First-principles data

HSE06 gives Rh2CaO6 (P-31m) (remark: doubtful) an energy of formation of -1.1 eV per atom.
PBEsol+DMFT gives VPt2Al (Fm-3m) (on the lattice of VNi2Al) a theoretical band gap of 0.0 eV.
PBEsol predicts that SnNi (Pmmn) has a density of 9.058 g/cm³, a mean distance to the nearest neighbour of 2.509 Å, a lattice constant a of 3.519 Å, a lattice constant b of 3.553 Å, a lattice constant c of 5.201 Å and a mean distance from the Sn site to its 6 nearest neighbours of 2.622 Å.
HSEsol+SOC predicts that CdHg3O4 (Pm) has a theoretical smallest direct gap of 2.042 eV.
PET-MAD-S 1.6 (machine-learned potential) gives Pt3Mg3Ge (R-3m) a volume of 17 Å³ per atom.
HSE06 predicts that GaLi2O2F (P-3m1) (on the lattice of Li2AlO2F) has a theoretical band gap of 7.1 eV.
LDA gives ZrHfS4 (P2/m) (remark: doubtful: it includes the strain energy of another functional's geometry) an energy of mixing from HfS2 and ZrS2 in the R-3m structure of 0.725 meV/atom.
r2SCAN gives TaKO3 (Pm-3m) (+1.8% shear strain between [001] and [110]) a mean electronic relative permittivity of 4.911 and a long-wavelength refractive index (mean over directions) of 2.216. Experimentally, unstrained TaKO3 (Pm-3m) has an electronic permittivity of 4.3 (single crystal, infrared reflectivity) and a refractive index of 2.152 (single crystal, refractive index at 1539 nm).
r2SCAN gives Cd2Hg3Zn3Te8 (P3m1) a theoretical band gap of 0.4 eV.
LDA gives Na3H2F (P-3m1) a volume of 12 Å³ per atom.
r2SCAN predicts that Al4Ti2Hf (I4/mmm) has a resistivity at 300 K of 30 μΩ cm.
optB86b-vdW+U predicts that Zn4CdS5 (R3m) has a theoretical smallest direct gap of 1.716 eV. Measurements on Zn4CdS5 (alloy, F-43m) find a band gap of 3.25 eV (film, 190 nm, optical absorption).
SevenNet-l3i5 (machine-learned potential) gives Cs2POF5 (I4mm) an elastic constant C44 of 5.76 GPa, a Poisson's ratio (Hill average) of 0.335, a longitudinal speed of sound in a polycrystal of 2.557 km/s, a transverse speed of sound in a polycrystal of 1.274 km/s and an elastic Debye temperature of 155.3 K.
HSE06+D3(BJ) gives TaSn2Se4Te2 (C2/m) (+1% biaxial strain in the (001) plane, other dimensions held) a theoretical band gap of 0.0 eV.
HSE12s+SOC predicts that Au3Sr2Si (Pmm2) has a theoretical band gap of 0.0 eV.
HSE06 predicts that BeCu2SiS4 (I-42m) (+1% biaxial strain in the (100) plane) has a theoretical band gap of 2.8 eV.
AFQMC gives HgSiF6 (R-3) a cohesive energy of 4.024 eV/atom.
PET-OMat-S (machine-learned potential) gives Rb3Ag3Sb2 (R-3m) a lowest optical phonon at the zone centre (negative if imaginary) of 32.15 cm⁻¹.
MS2 predicts that Ga3CuSr2 (P-6m2) has a density of states within about 0.2 eV of the Fermi level of 0.684 states/eV per atom.
PET-OMAD-S (machine-learned potential) predicts that InYGe2O7 (C2) (-2% biaxial strain in the (001) plane) has an energy relative to the unstrained cell of 5.932 meV/atom and a mean in-plane stress, positive in tension of -3.580 GPa.
r2SCAN gives Ge7S2Se2Te3 (C2/m) (remark: without LO-TO splitting) a top optical phonon of 200 cm⁻¹.
HSE06 gives AlGaB2N4 (Amm2) an energy of formation of -0.8 eV per atom.
PET-OMAD-S (machine-learned potential) gives Al2NiMg (Cmcm) (remark: without LO-TO splitting) a top optical phonon of 336 cm⁻¹.
HISS+SOC predicts that Zn2Hg2CdSe5 (R3m) has a volume of 26 Å³ per atom.
PBEsol+DMFT predicts that Pt2MnMg (Pmmm) (at 3 GPa) has a largest lasting moment of a d shell in the paramagnet of 3.921 μB and a largest instantaneous moment of a d shell of 4.017 μB.
r2SCAN+SOC predicts that Ru5Ge (P2/m) (+2% uniaxial strain along [010]) has a density of states within about 0.2 eV of the Fermi level of 1.032 states/eV per atom, an energy relative to the unstrained cell of 4.089 meV/atom and a uniaxial stress, positive in tension of 4.895 GPa.
BLYP predicts that CaCu2SiS4 (I-42m) (+1.6% uniaxial strain along [100], other dimensions held) has an energy relative to the unstrained cell of 1.290 meV/atom and a uniaxial stress, positive in tension of 1.371 GPa.
PBEsol+D3(BJ)-ATM gives Al2In2SbAs3 (P-4m2) (remark: without LO-TO splitting) a top optical phonon of 353 cm⁻¹.
rev-vdW-DF2 gives Al2Mg2Se3Te2 (P-3m1) a lowest optical phonon at the zone centre (negative if imaginary) of 30.09 cm⁻¹, a mean lattice thermal conductivity at 300 K of 3.060 W/(m K), a lattice thermal conductivity across the c axis at 300 K of 4.199 W/(m K), a lattice thermal conductivity along the c axis at 300 K of 0.782 W/(m K) and a mean lattice thermal conductivity at 300 K with a single isotope of each element of 3.130 W/(m K).
HSE06 gives AlSiP (P3m1) a theoretical smallest direct gap of 2.727 eV.
HSE06 predicts that NiZnAs (P4/nmm) has an energy of formation of -0.3 eV per atom.
r2SCAN+D3(BJ) gives CdPb2I6 (P-31m) (-0.75% biaxial strain in the (0001) plane) (remark: without LO-TO splitting) a top optical phonon of 122 cm⁻¹.